Computed values

Task: estimate the SevenNet-l3i5 (machine-learned potential) result for Cd1 Pb3 Se1 Te3 (#8).
Answer: polycrystalline shear modulus in the Voigt-Reuss-Hill approximation 17.36 GPa, aggregate Young's modulus Y (VRH) 45.32 GPa, ν (Hill average) 0.306, polycrystalline P-wave velocity 2.839 km s⁻¹, transverse wave speed c_T in a polycrystalline solid 1.502 km s⁻¹ and Debye temperature Θ_D from the average sound velocity 157.0 K

Task: estimate the DFT-r2SCAN result for the (110) surface plane of Ag1 Rh1 Ti4 (#123) (8.5 Å slab).
Answer: avg. NN distance r_NN 2.660 Å, film thickness t from the outermost nuclear positions 6.401 Å and minimum distance between any two atoms 2.569 Å

Q: What does r2SCAN+SOC give for Ga2Al3As4Sb (Imm2) (remark: doubtful)?
A: The average electron effective mass is 0.12 m_0.

Q: What does DFT-r2SCAN give for a Zn substitutional on Mg in Ag1 Ca3 Mg2 (#123) (1 out of 8)?
A: The electronic density of states near the Fermi level (within about 0.4 eV) is 0.710 states/eV per atom.

In the lab, MgMoO4 (C2/m) shows a band gap of 4.97 eV (single crystal, optical absorption edge).
Task: estimate the TPSSh result for wolframite-type MgMoO4 (P2/c).
Answer: theoretical widest DOS gap near the Fermi level E_F 3.447 eV and theoretical electronic gap between occupied and empty levels 3.447 eV

Task: estimate the DFT-r2SCAN result for Co3 Ir1 Ni1 (#160).
Answer: magnetic moment 1.4 μB/atom

Q: What does DFT-r2SCAN give for a neutral Rh vacancy in Al3 Nb2 Rh1 (#194) (36-atom supercell)?
A: The mean outward displacement of first-shell atoms from the defect site is -0.100 Å and the largest displacement magnitude among host-lattice atoms is 0.123 Å.

Task: estimate the PBEsol+D3(BJ) result for the (11-20) surface plane of Ca1 Cl6 Cs1 Sb1 (#149) (14.0 Å slab) (remark: doubtful: it includes the strain energy of another functional's geometry).
Answer: surface energy γ 0.3 J m⁻²